Simulation summary

CsCo2TaSe6 [C2], spin polarization neglected | r²SCAN | density ρ 5.41 g/cm3 | atomisation energy per atom 4.06 eV/atom
Cs2SrPbF6 [Pc] | at 0 K, r²SCAN | max. clamped EO coefficient r_ij 6.16 pm/V | clamped Pockels figure of merit n³r maximised over direction 24.2 pm/V | maximum clamped n³r/ε (ε along the applied field) 1.92 pm/V
TaNbSe2Br2 [Pmn21] | r²SCAN | CBM effective mass 0.68 m_e
ThOTe (thorium oxytelluride) [P4/nmm] | r²SCAN | mean atomic volume 24.4 Å3/atom [measured: volume = 21.27 Å³/atom (100 K, diffraction)]
Sc2Mg3Cd3 [P-4m2] | GGA-PBEsol | bulk resistivity at room temperature 13.4 μΩ-cm
AgPd3O3 [Pmm2] | r²SCAN | heat of formation -0.36 eV/atom
Sr6Si2NH [I4/m] | HSE | calculated lowest direct bandgap 0.97 eV
La2O2(CN2) [P-3m1] | r²SCAN | electronic dielectric constant 3.96 | frequency of the lowest-lying optic mode at the zone centre 89 cm⁻¹ | ω_max(Γ) with LO–TO splitting 2190 cm⁻¹
BaHSI [R3m] | HSE | calculated lowest direct bandgap 4.94 eV
TlC2O2 [C2/m] | HISS | calculated E_g (HISS) 3.18 eV | calculated HISS minimum direct gap minus fundamental gap 0.07 eV
Sr2LaP2 [P-3m1] | r²SCAN+rVV10 | mean atomic volume 35.9 Å3/atom
LuPdGe [P-62m] | r²SCAN | solar absorptance of a flat surface 51 % | plasmonic figure of merit −ε′/ε″ at 633 nm 0.00 | reflectance at 633 nm 42 % | visible light transmission (VLT) at 10 nm film thickness 36 %
Na3AlF6 (sodium hexafluoroaluminate) [Ia-3d], spin polarization neglected | r²SCAN+rVV10 | heat of formation -3.33 eV/atom [measured: Na3AlF6 (cryolite, monoclinic, P21/c): formation enthalpy = -3297 kJ/mol, or -3.417 eV/atom (298 K)]
Sn(NH3)2Br2 [Imm2], start: r²SCAN | GW (G0W0 from r²SCAN) | calculated band gap 3.86 eV
Li2CoRhS4 [P-3m1], temperature: 300, bands: hse06, carriers: holes, doping: 19 | AMSET without the carriers' screening of phonons (r²SCAN's bands fitted to HSE06's, with spin-orbit coupling) | relative contribution of polar optical phonons to hole scattering in the pure crystal at 300 K 89 % | polar optical phonon scattering rate of holes in the pure crystal at 300 K 22.1 per ps | p-type Seebeck coefficient S (10¹⁹ cm⁻³, 300 K, AMSET) 443 μV K⁻¹
LaAcGa2O6 [Imm2] | r²SCAN | heat of formation -2.96 eV/atom
Zr2CAs [P63/mmc] | r²SCAN | total magnetic moment per atom 0.00 μ_B/atom
GaB2F7 [P1] | HSE | calculated band gap 6.81 eV
LiZn2InS4 [I-42m] | HSE | calculated band gap 3.22 eV
Tl2HgSiS4 [I-42m] | HSE | heat of formation -0.52 eV/atom
ThPtAu [I4/mmm] | r²SCAN | total magnetic moment per atom 0.00 μ_B/atom
LuNiSn4 [Cmcm] | r²SCAN | total magnetic moment per atom 0.00 μ_B/atom
Bi2CrS4Cl [C2/m] | r²SCAN+rVV10, averaged at 300 K | average effective mass of holes 1.24 m_e
K2Tl2V2O7 [P-3m1] | r²SCAN | electron DOS mass 4.86 m_e | m*_e along the lightest axis 1.09 m_e | energy separation to the next conduction band at the CBM 0.00 eV | DOS effective mass m_d* for holes 0.60 m_e | minimum eigenvalue of the hole effective-mass tensor 0.46 m_e | hole effective mass in the heaviest direction 1.18 m_e
CsZnTaTe4 [I-4] | r²SCAN | static dielectric constant 9.5
Ba3BiN [Pm-3m] | r²SCAN+rVV10 | mean atomic volume 33.5 Å3/atom
PbSnI4 [P21/m] | r²SCAN, averaged at 300 K | average effective mass of holes 0.65 m_e
Rb2KScCl6 [Fm-3m] | r²SCAN+rVV10 | calculated band gap 4.56 eV
GaAlO3 [R3m] | r²SCAN | density ρ 5.06 g/cm3 | formation energy with respect to competing phases 50 meV atom⁻¹ | atomisation energy per atom 5.64 eV/atom
SrThAs2 [R-3m] | HSE06 with spin-orbit coupling | HSE06 direct–fundamental gap difference including SOC 0.40 eV | HSE06 band gap reduction due to spin-orbit coupling 0.14 eV
ScHfGaGe3 [Amm2] | r²SCAN | density ρ 7.89 g/cm3 | formation energy with respect to competing phases 25 meV atom⁻¹ | atomisation energy per atom 4.68 eV/atom | D(E_F) 0.37 per eV per atom
Cs2Ag2Cl [P4/mmm] | r²SCAN | lowest plasma energy E_p over electric-field directions 0.93 eV | solar absorptance of a flat surface 48 % | plasmonic figure of merit −ε′/ε″ at 633 nm 0.47 | reflectance at 633 nm 53 % | visible light transmission (VLT) at 10 nm film thickness 84 %